Computed values

We ran r2SCAN+rVV10 on defect chalcopyrite HgAl2Se4 (100) and found that its semilocal ionisation energy is 6.82 eV and its semilocal electron affinity is 4.91 eV. We ran GGA-PBE on D022 HfAl3 (110) and found that its work function is 4.1 eV. When NiSi2 on Si, type B, 1/3 As in plane 0, doped to 3 × 10²⁰ cm⁻³ is calculated with GGA-PBEsol, the work of separation is 2.43 J/m². When ScRh (B2) at Rh richness 0.9 is calculated with VASP (PBEsol), the share of {100} facets is 1.37 %, the share of the leading facets is 83.0 % and the mean work function is 3.91 eV. We ran r²SCAN on Rb3Li5GeO6 (Cccm) and found that its volume is 14 Å³ per atom. When BaZn (110) (Pm-3m) is calculated with GGA-PBE, the surface energy is 0.4 J/m². When SrPtGe3 (I4mm) is calculated with r2SCAN+rVV10, the volume is 20 Å³ per atom. We ran our DFT code (PBEsol) on the Si(001) slab with an extra 4 Ge (model 601036) and found that its energy from the start is -0.59 eV. When CuGeI3 (P2_1/m) is calculated with r2SCAN+rVV10, the net magnetic moment is 0.0 μB per atom. We ran r2SCAN+rVV10 on orthorhombic SnSe (Pnma) and found that its density is 6.04 g/cm³, its energy above competing phases is -92 meV/atom and its cohesive energy is 3.56 eV/atom. Experiment gives it a density of 6.18 g/cm³ (theoretical (fully dense) density) and a cohesive energy of 619 kJ/mol (heats of formation). When the (110) surface of YRe2 (Fd-3m) is calculated with GGA-PBE, the surface energy is 2.2 J/m². We ran r²SCAN on AgCuHgI4 (I-4) and found that its net magnetic moment is 0.0 μB per atom. When hBN with C on B(0,0) B(1,1) N(0,0) and Be on B(1,0) at (+3, +3)% strain is calculated with our DFT code (PBE), the zero-phonon line is 2.796 eV, the Huang-Rhys factor S is 0.708, the Stark dipole is 2.84 D and the triplet above the ground state is 2.61 eV. We ran r²SCAN on orthorhombic perovskite SmRhO3 and found that its density is 8.44 g/cm³ and its energy above competing phases is -64 meV/atom. When the defect complex formed in monoclinic HfO2 by adding 1 F and 2 H and removing 1 O (+1 charge state, configuration 848003) is calculated with our DFT code (PBEsol), the energy from the start is 0.29 eV. When 10^20.18 cm⁻³ Ga-doped germanium grown at a temperature of 600 °C is calculated with HSE (25% exact exchange in Si, 33% in Ge) defect energies with mass action (remark: an upper limit), the log10 of the compensating charge per cm³ is 12. When Cs2HfCl6 (Fm-3m) is calculated with r²SCAN, the net magnetic moment is 0.0 μB per atom. When BaLuCu4 (0001) (P6/mmm) (a different cut) is calculated with r²SCAN, the surface energy is 0.9 J/m². We ran r²SCAN on SrPtAl2 (Cmcm) and found that its net magnetic moment is 0.0 μB per atom. We ran r²SCAN on La2PtGe (P4/mmm) and found that its net magnetic moment is 0.0 μB per atom. We ran VASP (PBE+U) on Sr in 5 nm of Ga19In17N36 and found that its level above the valence edge is 0.7518 eV, its barrier to electron capture is 0.141 eV, its log10 of the SRH lifetime is -8.40 s and its internal quantum efficiency at 1000 A/cm² is 27.7 %. When MgInCl3 (R-3) is calculated with r2SCAN+rVV10, the density is 2.98 g/cm³, the energy above competing phases is 43 meV/atom and the cohesive energy is 3.38 eV/atom. When Tb2Cu2In (201) (P4/mbm) is calculated with learned potential, on a structure that it relaxed and DFT didn't, the adsorption energy of H by a learned potential, which relaxed the structure is -0.76 eV, the adsorption energy of CH3 by a learned potential, which relaxed the structure is 0.08 eV and the adsorption energy of H less that of CH3 by a learned potential, which relaxed the structure is -0.84 eV. We ran GGA-PBE on EuCo2P2 (I4/mmm) and found that its computed band gap is 0.0 eV. Measurements on it find a band gap of 0 eV (a metal, no gap).